Calculated properties

| Formula | Symmetry | Case | Method | Remark | Mean atomic volume [Å^3/atom] | expt. |
|---|---|---|---|---|---|---|
| Cu2PbS2Te | Imm2 | at 0.5 GPa | r2SCAN | doubtful: it relaxed to a cell whose proportions differ from the given one's by over 8% | 23.4 | - |
| chalcopyrite CuGaS2 | I-42d | -2.4% biaxial strain in the (110) plane | LDA | - | 17.5 | unstrained CuGaS2 (I-42d): volume = 18.72 Å³/atom (diffraction) |
| EuNi4Sb2 | P42/mnm | - | PBEsol | - | 16.1 | - |
| MnZnZr2 | P4/mmm | - | r2SCAN+rVV10 | - | 17.0 | - |